Computed values

NiV4 (No. 69) by DFT-r2SCAN → volume 12.6 Å³ per atom
NiPtCo2 (No. 51), at 2 GPa by DFT-PBEsol → volume 11.6 Å³ per atom
Ti2Ag5 (I4/mmm) by EAM (force field) → volume 17.4 Å³ per atom
Mo4GeC2P (No. 187) by SCAN+rVV10 → volume 12.8 Å³ per atom
BiIn2Pd4Zr4Sb (No. 82) by PET-OMAD-S (machine-learned potential) → volume 21.2 Å³ per atom
V2TaN3 (No. 155) by PET-MAD-S 1.6 (machine-learned potential) → volume 9.4 Å³ per atom
CSi3 (No. 115) by DFT-PBEsol → volume 14.6 Å³ per atom
CoGe (P63/mmc), started as wurtzite by PET-OMat-S (machine-learned potential) → volume 16.5 Å³ per atom
LuRu2BP (Cmcm) by DFT-PBEsol → volume 14.3 Å³ per atom
In2Sc2YN5 (No. 12) by MACE-MPA-0 (machine-learned potential) → volume 12.7 Å³ per atom
NiLaO2 (No. 123), +2.4% axial strain in the [001] direction by HISS → volume 13.4 Å³ per atom
AgCuRb4P2 (No. 12), C2/m configuration, 100% heteroatomic pairs by PET-OMat-S (machine-learned potential) → volume 31.5 Å³ per atom
Ge3Si2 (Imma) by DFT-PBEsol → volume 21.6 Å³ per atom
Pb4SSe2Te (F222) by GFN1-xTB (tight binding) → volume 26.5 Å³ per atom
thiourea (CH4N2S) (No. 62), at 4.5 GPa by r²SCAN+D3(BJ) → volume 8.6 Å³ per atom [lab value: CH4N2S (Pnma) at ambient pressure: volume = 11.27 Å³/atom (diffraction)]
Hg2Mg5S4Se3 (R3m) by DFT-HSE06 → volume 25.1 Å³ per atom
MgSrBa2Te4 (No. 10) by DFT-HSE06 → volume 37.4 Å³ per atom
C14H14Cl2N2OZn (No. 2) by r²SCAN+D3(BJ) → volume 10.6 Å³ per atom [lab value: volume = 11.29 Å³/atom (293 K, diffraction)]
SnMg2Te3 (No. 164) by DFT-r2SCAN → volume 28.5 Å³ per atom
MoLiK2O3F3 (No. 146) by DFT-r2SCAN → volume 15.0 Å³ per atom
Bi2RuTiO6 (R-3m), at 6 GPa by MACE-MPA-0+D3(BJ) (machine-learned potential) (remark: doubtful: it relaxed to a cell whose proportions differ from the given one's by over 8%) → volume 12.3 Å³ per atom
GaSF (No. 38) by r²SCAN+D3(BJ) (remark: doubtful: it relaxed to a cell whose proportions differ from the given one's by over 8%) → volume 18.5 Å³ per atom
TlSbF6 (No. 166), initially C2/m by DFT-PBEsol → volume 16.7 Å³ per atom
S (C2/c), at 2 GPa by HSE06+D3 → volume 23.4 Å³ per atom [lab value: S (Fddd) at ambient pressure: volume = 25.32 Å³/atom (diffraction)]